Simulation summary

formula & symmetry & method & atomic volume [Å^3/atom] & lab value \\
\hline
Pt$_3$Ta & P2$_1$/m & DFT-PBEsol & 15 & volume = 15.35 Å³/atom (diffraction) \\